DFT results

Task: estimate the GGA-PBE result for C2Mn2Pr (Fddd).
Answer: volume per atom 12.2 Å³ per atom

Task: estimate the PET-MAD-S 1.6 (machine-learned potential) result for AlGaIn2N4 (P3m1).
Answer: Voigt–Reuss–Hill shear modulus 76.77 GPa, aggregate Young's modulus Y (VRH) 199.3 GPa, C11 270.8 GPa, C12 113.2 GPa, C13 96.91 GPa and C33 328.8 GPa

Task: estimate the GGA-PBEsol result for SnSi3C4 (P3m1) (+1.5% biaxial strain in the (0001) plane) (remark: without LO-TO splitting).
Answer: highest phonon wavenumber at q = 0 (without LO–TO splitting) 879 cm^-1

Task: estimate the GGA-PBE result for Li2VNbO6 (R-3) (on the lattice of Li2TaNbO6).
Answer: electron band mass 0.55 m₀

Task: estimate the GGA-PBE result for M'-type O4TaY.
Answer: electron band mass 1.88 m₀

Task: estimate the PET-OMat-S (machine-learned potential) result for a 2D sheet of Se4SnZr (isotropic in-plane strain of +2.4%) (remark: without LO-TO splitting).
Answer: highest phonon wavenumber at q = 0 (without LO–TO splitting) 234 cm^-1

Task: estimate the r²SCAN result for a 2D sheet of AlSe.
Answer: mean in-plane stiffness (2D Young's modulus) 35.33 N/m

Task: estimate the PBE+U result for tetragonal perovskite O3PbTi.
Answer: Voigt–Reuss–Hill shear modulus 37.85 GPa, aggregate Young's modulus Y (VRH) 93.85 GPa, C11 178.4 GPa, C12 81.43 GPa and C13 46.69 GPa
When it is measured, the Young's modulus is 81 GPa (298 K), the C11 is 237 GPa (tetragonal), the C12 is 97 GPa (perovskite, 300 K, Brillouin scattering) and the C13 is 70 GPa (tetragonal).

Q: What does PBE+U give for CaCr3Ti4O12 (Im-3)?
A: The calculated band gap on the k-point mesh, which may exceed the true gap (0 if below 0.1 eV) is 0.83 eV.

Q: What does GGA-PBE give for SiO2 (P6222) (+1.2% biaxial strain in the (0001) plane)?
A: The calculated band gap is 5.49 eV.
Experimentally, unstrained SiO2 (phase not stated) has a band gap of 9.0 eV (300 K).

Q: What does GGA-PBEsol give for O3TiV (R3c)?
A: The net magnetization is 0.27 Bohr magnetons per atom.

Task: estimate the MACE-MPA-0 (machine-learned potential) result for bcc Ag.
Answer: volume per atom 18.3 Å³ per atom
Experimentally, Ag (Fm-3m) has a volume of 16.87 Å³/atom (diffraction).

Task: estimate the HSE06@PBE result for perovskite F3KMg (Pm-3m).
Answer: calculated band gap 9.54 eV

Task: estimate the HSE06@PBE result for CsLaS2 (R-3m) (shear strain of +4.5% between the [0001] and [1-100] directions).
Answer: calculated band gap 3.40 eV

Q: What does PBE+D3(BJ) give for AsI5Zn4 (I4/mmm)?
A: The density ρ is 5.370 g/cc, the avg. NN distance r_NN is 2.692 angstrom, the lattice parameter a is 5.538 angstrom, the c-axis length is 19.58 angstrom and the mean first-shell distance at the Zn site is 2.775 angstrom.

Q: What does GGA-PBEsol give for a 2D sheet of CdI2 (isotropic in-plane strain of +3%)?
A: The wavenumber of the lowest-lying optical phonon at the Brillouin zone centre (negative if imaginary) is 50.01 cm^-1.